Computed values

- Ni2GeBi in Amm2: DFT-PBE largest single-site spin moment (m_max) 0.000 μB
- cubic RbCdCl3 in Pm-3m: PW91 compression modulus 31 GPa
- WCrO6 in P4/mmm, No. 123, under an applied pressure of 3 GPa: DFT-PBEsol cell length a 3.710 Å, c-axis lattice parameter 7.339 Å, calculated density 5.454 g/cm^3, average nearest-neighbor distance 1.826 Å
- Sn3SiC4 in P-43m, No. 215, (001) plane strained biaxially by +1.2%: DFT-PBE volume per atom 14.9 Å³ per atom
- MnZnS2 in Cm, +1% biaxial strain in the (001) plane: DFT-PBE volume per atom 20.8 Å³ per atom
- half-Heusler TaRuSb: DFT-PBE calculated density 11.36 g/cm^3, average nearest-neighbor distance 2.677 Å, cell length a 6.181 Å, mean distance between the tantalum site and the 4 closest atoms 2.677 Å [lab value: a = 6.135 Å (experimental value quoted from Evers et al.)]
- Ag3Au3Sb2 in R3m, No. 160, under an applied pressure of 8 GPa: PET-OMat-S (machine-learned potential) volume per atom 18.6 Å³ per atom
- LaNbO4 in P-4m2, No. 115: DFT-PBE volume per atom 12.8 Å³ per atom [lab value: LaNbO4 (C2/c): volume 13.85 Å³/atom (diffraction)]